- WTi2 in I4/mmm, no. 139: DFT-r2SCAN average volume per atom 16.6 Å^3/atom
- NiAs-type nickel(II) sulfide: HSEsol average volume per atom 12.6 Å^3/atom; vs measured: volume = 13.60 Å³/atom (diffraction)
- Al3AuFeMn in I4/mmm, no. 139: PET-OMat-S (machine-learned potential) (remark: doubtful: it relaxed to a cell whose proportions differ from the given one's by over 8%) average volume per atom 13.8 Å^3/atom
- C15 Cr2Zr in Fd-3m, no. 227: DFT (LDA) average volume per atom 14.2 Å^3/atom; vs measured: volume = 15.65 Å³/atom (diffraction)
- HgSrBaSb2 in Cmc21, no. 36: PBEsol+D3(BJ) average volume per atom 31.3 Å^3/atom
- vanadium diantimonide in I4/mcm, no. 140, -3% biaxial strain in the (110) plane: HISS average volume per atom 18.4 Å^3/atom; vs measured: unstrained VSb2 (I4/mcm): volume = 20.18 Å³/atom (293 K, diffraction)
- Ga2MoVHf2 in P-4m2, no. 115: DFT-PBEsol average volume per atom 16.6 Å^3/atom
- Ga5Al2As4Sb3 in R3m: DFT-PBEsol average volume per atom 25.3 Å^3/atom
- Cs4SiGeS6 in Cm, no. 8, at 4 GPa: DFT-PBEsol average volume per atom 27.7 Å^3/atom
- Sn2Ge4SiC in Fmm2, no. 42: DFT-r2SCAN average volume per atom 21.9 Å^3/atom
- In3P2As in I-4m2, no. 119: SCAN+rVV10 average volume per atom 26.2 Å^3/atom
- CaSrS2 in R-3m, no. 166, +3% biaxial strain in the (10-10) plane: DFT-r2SCAN average volume per atom 26.4 Å^3/atom
- HgKLiTe in F-43m, no. 216: DFT-HSE06 average volume per atom 30.0 Å^3/atom
- SnS3 in P4/mmm, no. 123: vdW-DF3-opt1 average volume per atom 20.4 Å^3/atom
- C40 tantalum disilicide: WC average volume per atom 14.4 Å^3/atom; vs measured: volume = 14.47 Å³/atom (diffraction)
- GaCoFeV in F-43m, no. 216, +1.6% biaxial strain in the (001) plane: SevenNet-0 (machine-learned potential) average volume per atom 11.9 Å^3/atom